Computed values

According to DFT (r2SCAN), TlInSeCl$_6$ in I$\bar{4}$ has a calculated minimum direct energy gap of 2.553 eV.

At the DFT (PBEsol) level, ordered InP$_{0.5}$Sb$_{0.5}$ in R3m shows a C$_{33}$ of 98.64 GPa, a C$_{44}$ of 21.20 GPa, a Poisson's ratio (Voigt–Reuss–Hill average) of 0.300, an empirically estimated Vickers hardness of 3.584 GPa, a longitudinal wave velocity of the polycrystalline aggregate of 3.953 km/s and a polycrystalline transverse sound velocity of 2.112 km/s.

At the hybrid DFT (HSE06) level, Lu2Si2O7 in C2/m shows a V/N of 12.6 Å3/atom. When it is measured, the volume is 12.51 Å³/atom (293 K, diffraction).

At the OFR2 level, Cr$_2$PtAu$_5$ in I4/mmm shows a V/N of 16.2 Å3/atom.

At the hybrid DFT (HSE06) level, Ba$_6$Se$_3$TeS$_2$ in C2/m shows a calculated energy gap of 2.67 eV.

At the DFT (r2SCAN) level, NbW$_3$Ti$_2$C$_3$ in P3m1 shows a V/N of 12.8 Å3/atom.

At the SOGGA level, Ta$_2$NiIrPt$_2$Zn$_2$ in C222 (ε$_{biax}$ = -0.8% in the (001) plane) shows an average DOS within approximately ±0.2 eV of the Fermi level of 0.595 states/eV per atom, an energy difference ΔE with respect to the unstrained lattice of 2.682 meV atom⁻¹ and an average in-plane stress (σ$_{xx}$ + σ$_{yy}$)/2 (tensile > 0) of -3.675 GPa.

According to hybrid DFT (HSE06), RbY2CsS4 in P-6m2 (remark: without LO-TO splitting) has an ω$_{max}$(Γ) of 313 cm-1.